According to PBE, CrZrTiN3 [I4mm, #107] has a formation energy of -1.24 eV per atom. According to LDA, AlGaIn2N4 [P3m1, #156] ((0001) plane strained biaxially by +0.5%) has a reciprocal of the direction-averaged inverse hole effective mass of 0.290 m0. At the LDA level, C [Fd-3m, #227] ((001) plane strained biaxially by -2%) shows a volume of 5.4 Å3/atom. In experiments on unstrained C (Fd-3m), the volume is 5.67 Å³/atom (diffraction). According to PBE, In4PAsSb2 [R3m] (-1.5% biaxial strain in the (0001) plane) has an out-of-plane strain normal to (0001) of 0.856 %. At the PBEsol level, Rb3Ag3Bi2 [P-6m2] shows a volume of 34.2 Å3/atom. According to rev-vdW-DF2, Zr4S3SeTe4 [P3m1] has a volume of 27.0 Å3/atom. According to revPBE, TiNbGe2Si2 [C2] (+1.6% biaxial strain in the (100) plane, other dimensions held) has a calculated bandgap energy of 0.00 eV. At the PBEsol level, wurtzite GaN [P63mc] (+1.5% biaxial strain in the (0001) plane) (remark: without LO-TO splitting) shows a highest phonon wavenumber at q = 0 (without LO–TO splitting) of 665 cm⁻¹. Experiment gives unstrained GaN (P63mc) a highest zone-centre phonon of 692 cm⁻¹ (300 K, inelastic x-ray scattering). At the rev-vdW-DF2 level, GeBiSbS4 [R3m, #160] shows a calculated bandgap energy of 0.19 eV. At the PBEsol level, WZrO5 [Pm, #6] shows a volume of 13.7 Å3/atom. According to PBEsol, Al2GaInN4 [Pm, #6] ((010)-plane biaxial strain: +2.4%, cell clamped out of plane) has an electron effective mass of 0.17 m0. According to PW91, L12 AlNi3 has a calculated bandgap energy of 0.00 eV. In experiments on AlNi3 (Pm-3m), the band gap is 0 eV (Cu3Au type, a metal, no gap). According to PBE, spinel In2CdO4 [Fd-3m, #227] ((110) plane strained biaxially by +1.5%) (remark: doubtful) has a reciprocal of the direction-averaged inverse hole effective mass of 2.752 m0. At the r2SCAN level, GaNi2Mg [Fm-3m, #225] shows a bulk modulus B of 139 GPa. At the r2SCAN level, SnGePb6 [P-42m] (+1.5% biaxial strain in the (001) plane) shows a density of electronic states g(E) within roughly 0.2 eV on either side of the Fermi level of 0.223 states/eV per atom, a strain energy E_s of 1.907 meV/atom and an average in-plane stress (tensile positive) of 0.510 GPa. According to LDA, TiGe [P63/mmc, #194] (starting from the wurtzite structure) has a volume of 20.2 Å3/atom. At the MACE-MPA-0 (machine-learned potential) level, PbTa4C4Sn [P3m1, #156] shows a bulk modulus B of 120 GPa. At the SCAN level, a two-dimensional (2D) nanosheet of In2TeSe shows an electron effective mass of 0.45 m0. According to PBEsol, Li3PO4 [I4/mmm, #139] has a density ρ of 3.179 g/cc, an average nearest-neighbor distance ⟨d_NN⟩ of 1.799 Å, a unit-cell parameter a of 3.812 Å, a length of lattice vector c of 8.324 Å and an average nearest-neighbor distance at the 6-coordinate P site of 1.797 Å. As measured, Li3PO4 (lithiophosphate, Pmn21) has a density of 2.479 g/cm³ (X-ray density from cell). According to r2SCAN+D3(BJ), PtSnSe4 [P2/m, #10] has a formation energy of -0.46 eV per atom. At the TPSS level, In3ScO6 [R-3, #148] (remark: doubtful: it includes the strain energy of another functional's geometry) shows a formation energy of -2.11 eV per atom. At the SevenNet-l3i5 (machine-learned potential) level, Ti2Zr3HfN6 [P-3m1, #164] (uniaxial strain ε = +3% along [11-20]) shows a strain energy E_s of 8.865 meV/atom and an axial stress under uniaxial loading (tensile positive) of 8.339 GPa. According to HSE06@PBE, SnZrPb2Se6 [Cm, #8] has a calculated direct gap E_g,dir of 1.575 eV. At the PET-OMat-S (machine-learned potential) level, calcite-type ZnCO3 ((10-10) plane strained biaxially by -3%) shows a volume of 9.5 Å3/atom. Experimentally, unstrained ZnCO3 (R-3c) has a volume of 9.39 Å³/atom (diffraction). At the MACE-MPA-0 (machine-learned potential) level, CoPt5Si2Ge [Pm, #6] ((001) plane strained biaxially by +2%) shows a volume of 14.8 Å3/atom. According to SCAN, Ti2PbSrO6 [P4/mmm, #123] has a formation energy of -3.05 eV per atom. At the r2SCAN level, Al9Co2Eu [P6/mmm, #191] shows a calculated bandgap energy of 0.00 eV. According to Stillinger-Weber (force field), Cd2HgZn3Se6 [P3m1] (remark: without LO-TO splitting) has a highest phonon wavenumber at q = 0 (without LO–TO splitting) of 323 cm⁻¹. At the rSCAN level, ScN [F-43m] (on the lattice of InN) (remark: without LO-TO splitting) shows a highest phonon wavenumber at q = 0 (without LO–TO splitting) of 437 cm⁻¹. When ScN (Fm-3m) is measured, the highest zone-centre phonon is 340.7 cm⁻¹ (film, spectroscopic ellipsometry). According to r2SCAN, TiZr2HfN4 [Imma, #74] (Imma-ordered, unlike-pair fraction 46%) has a density of electronic states g(E) within roughly 0.4 eV on either side of the Fermi level of 0.358 states/eV per atom. According to LAK, Mo3WO8 [R-3, #148] has a density of electronic states g(E) within roughly 0.4 eV on either side of the Fermi level of 0.200 states/eV per atom, a spin polarisation of the electronic states near the Fermi level of 98.98 % and a highest spin moment of any atom of 2.121 μB. According to GLLB-SC, Zn2Pb2S3Se [P3m1, #156] (using the Cd2Zn2S3Se cell parameters) has an electron effective mass of 0.61 m0.